DFT results

Sc2Ir [Fd-3m], Ru substituting for Ir, 1 in 8; DFT (PBEsol); substitution energy 1.1 eV
Ni5Al(10-10) surface [P-62m, #189], 14.9 Å thick; r2SCAN meta-GGA; net magnetization 0.4 μ_B/atom
NiBi [Cmcm], (100) surface, 3.7 Å film; r²SCAN+rVV10; γ_surf 0.7 J/m2
CsAsS3 [Immm, #71]; PET-MAD-S 1.6 (machine-learned potential); θD from the mean sound velocity 130.3 K
BaAu2GaSi [P4/nmm, #129], neutral vacant Ga site (VGa), 30-atom supercell, referenced to the pure elements; DFT (PBEsol); formation energy E_f 1.2 eV
SrSbAsO6(11-20) surface [P312, #149], 7.7 Å thick; PBEsol+D3(BJ); IP 7.1 eV
hexagonal Fe3Sn; r2SCAN meta-GGA; cell length a 5.484 Å; c lattice constant 4.349 Å [measured: a = 5.46 Å (Ni3Sn type, high-temperature phase)]
Cu2ZnSnSSe3 [P1, #1], Pb substitutional on Sn (PbSn), 1 of 4 replaced; MS1 (remark: doubtful: it includes the strain energy of another functional's geometry); substitution energy 0.6 eV
TiS(1 1 0) surface [I41md, #109], 11.3 Å thick; HSE06 hybrid DFT; calculated minimum direct band gap 0.647 eV
NaAg3ZrSe2S2 [Cmm2]; HSE06 hybrid DFT; density ρ 4.500 g/cc; mean nearest-neighbor separation 2.559 Å; cell length a 8.753 Å; unit-cell parameter b 8.908 Å; c lattice constant 6.246 Å; mean interatomic distance between selenium and its 5 nearest neighbouring atoms 2.723 Å
FePt4Pd4 [I4/mmm, #139]; optPBE-vdW; density of states N(E) averaged over approximately EF ± 0.2 eV 1.079 states/eV per atom; spin polarization near the Fermi level -10.75 %; maximum spin magnetic moment on a single atom 3.216 Bohr magnetons
Sr5SnSe6(0 1 0) surface [C2/m, #12], 19.6 Å thick; DFT (PBEsol); IP 3.6 eV
wolframite-type InTaO4; DFT (PBEsol); calculated band gap 3.6 eV
Ca5Ir3O12 [P-62m, #189]; r2SCAN meta-GGA; density of states N(E) averaged over approximately EF ± 0.4 eV 0.499 states/eV per atom; isotropic shear modulus μ (Hill approximation) 72.67 GPa; Hill-averaged Young's modulus 185.2 GPa; C11 213.1 GPa; C12 88.31 GPa; C13 70.05 GPa
WMoCrC3 [P-6, #174], Ni substitutional on Cr (NiCr), 1 of 6 replaced; PBEsol+DMFT; largest long-lived d-shell local moment in the paramagnetic state 0.184 Bohr magnetons; instantaneous d-shell moment (maximum over sites) 1.871 Bohr magnetons
La4NS3Cl3 [P63mc, #186], Si substitutional on N (SiN), 1 of 4 replaced; B3PW91; calculated maximum gap around the Fermi energy 1.419 eV; calculated energy of the lowest unoccupied state relative to the highest occupied state 1.066 eV; total spin magnetic moment of the cell 1 Bohr magnetons; maximum spin magnetic moment on a single atom 0.214 Bohr magnetons
K2NaP [P63mc, #186]; DFT-LDA (remark: doubtful: it includes the strain energy of another functional's geometry); alloy formation enthalpy from the P63/mmc parent compounds Na3P and K3P 43.41 meV/atom
Li2CaHfF8 [I-4, #82], neutral H at an interstitial site (H_i), supercell size: 24 atoms; DFT-LDA (remark: doubtful: differences from other cells or methods may come from unequal k-meshes, smearings or other settings); maximum spin magnetic moment on a single atom 0.237 Bohr magnetons
Föppl-structure LiO, W substitutional on Li (WLi) (site 1 of 2), 6.25% W-doped; SCAN+rVV10; calculated maximum gap around the Fermi energy 2.399 eV; calculated energy of the lowest unoccupied state relative to the highest occupied state 0.000 eV [measured: undoped LiO (P63/mmc): optical gap 3.0 eV (powder, 295 K, UV/Vis diffuse reflectance)]
Ti2Mn3Te4 [Cm, #8]; MACE-MPA-0 (machine-learned potential); enthalpy of formation -0.4 eV/atom
Zn6Se5Te [P31m], (10-10) surface, 18.1 Å film; DFT (PBEsol); calculated minimum direct band gap 1.558 eV
V2NAs [P63/mmc, #194]; r²SCAN+D3(BJ); density of states N(E) averaged over approximately EF ± 0.4 eV 0.744 states/eV per atom
Mn5Si [P4/mmm]; MACE-MPA-0 (machine-learned potential) (remark: without LO-TO splitting); top zone-centre optical mode 260 cm⁻¹
Ga2AlBAs4 [Cm, #8], neutral vacant As site (VAs) (site 4 of 4), 48-atom supercell, referenced to the pure elements; MACE-MPA-0 (machine-learned potential); formation energy E_f 2.6 eV